Computed values

PtFr2Te2 (space group Immm); DSH; computed widest DOS gap near the Fermi level E_F: 2.248 eV; computed gap between the highest occupied and lowest unoccupied levels: 2.248 eV
InNa3Cl6 (space group R-3), Se dopant on a Cl site (Se_Cl), 1 in 18; HSE06 hybrid DFT; computed widest DOS gap near the Fermi level E_F: 1.864 eV; computed gap between the highest occupied and lowest unoccupied levels: 1.838 eV; net spin magnetic moment per cell: 1 μB; maximum atom-resolved spin moment: 0.547 μB
anhydrite III (CaSO4) (space group P6_422); SCAN0; computed widest DOS gap near the Fermi level E_F: 8.706 eV; computed gap between the highest occupied and lowest unoccupied levels: 8.706 eV
ZrHf2Se6, neutral Se monovacancy (V_Se) (next to 3 Hf) in a sheet, 27-atom cell; DFT (PBEsol); computed widest DOS gap near the Fermi level E_F: 0.784 eV; computed gap between the highest occupied and lowest unoccupied levels: 0.000 eV
CoNa6Se4 (space group P6_3mc), neutral Se monovacancy (V_Se) (7-fold site), 44-atom cell; CAM-B3LYP (remark: doubtful); computed widest DOS gap near the Fermi level E_F: 2.085 eV; net spin magnetic moment per cell: 10 μB
ordered InSe0.5S0.5 (space group P6_3mc), neutral S self-interstitial (S_i), 48-atom cell; HSE06+D3(BJ); computed widest DOS gap near the Fermi level E_F: 1.449 eV; computed gap between the highest occupied and lowest unoccupied levels: 1.449 eV
ordered Cd0.25Zn0.75Se (space group P-4m2), Sb dopant on a Zn site (Sb_Zn) (site 1 of 2), 4.17% Sb; r2SCANh (remark: doubtful); computed widest DOS gap near the Fermi level E_F: 1.552 eV; net spin magnetic moment per cell: 1 μB [observed: Cd0.25Zn0.75Se (alloy, F-43m): band gap = 2.46 eV (film, 15 K, photoluminescence)]
In2CaSr2As4 (space group P-1), neutral In-on-As antisite defect (In_As) (next to 1 Ca, 3 In and 3 Sr), 36-atom cell; DD-RSH-CAM+SOC; computed widest DOS gap near the Fermi level E_F: 0.422 eV; computed gap between the highest occupied and lowest unoccupied levels: 0.422 eV